PBE predicts that the (100) surface of NbAs2 (C2/m) (4.1 Å film) has a mean distance to the nearest neighbour of 2.566 Å, a distance between the film's outermost nuclei of 3.314 Å and a shortest distance between two atoms of 2.536 Å.
LAK predicts that Ti2TaPd3SiGe2 (#6) has a density of states within about 0.4 eV of the Fermi level of 0.497 states/eV per atom.
PBE predicts that NaCl-type InP has a density of states within about 0.2 eV of the Fermi level of 0.550 states/eV per atom and a mean Fermi velocity of 7.123 10⁵ m/s.
PBEsol predicts that Mn substituting for Ni (4-fold site) in Ni3O4 (Fd-3m) (1 in 12) (remark: doubtful) has a density of states within about 0.4 eV of the Fermi level of 0.535 states/eV per atom, a net spin moment of the cell of 3.014 μB and a largest spin moment on one atom of 2.966 μB.
PBEsol predicts that the (11-20) surface of Ga2Al3PSb4 (R3m) (8.5 Å film) has an electron affinity of 4.20 eV.
PET-MAD-S 1.6 (machine-learned potential) gives a neutral Zr vacancy (site 1 of 3) in HfZr3N4 (C2/m) (32-atom cell, from the pure elements) a defect formation energy of 2.47 eV.
SevenNet-l3i5 (machine-learned potential) gives a neutral S-on-Se antisite (site 2 of 2) in Zn5S3Se2 (Cm) (30-atom cell, from the pure elements) a defect formation energy of -0.24 eV.
As measured, WSSe (alloy, P63/mmc) has an optical gap of 1.77 eV (1 layer, micro-photoluminescence peak). PBE predicts that a freestanding sheet of WSSe (#160) (2-layer-thick film) has a calculated smallest direct gap of 1.281 eV.
PBEsol predicts that HfTi3 (P63/mmc) has a density of states within about 0.2 eV of the Fermi level of 1.147 states/eV per atom.
r²SCAN gives FeCu5PtNi (Amm2) a volume of 12.1 Å³ per atom.
LDA+U gives a freestanding sheet of ZnTiO2Cl2 (#25) (2-layer-thick film) (remark: doubtful) an electron affinity of 4.98 eV.
r²SCAN gives the YRh2Si2(100) surface (#139) (thickness t = 4.0 Å) a calculated band gap of 0.00 eV.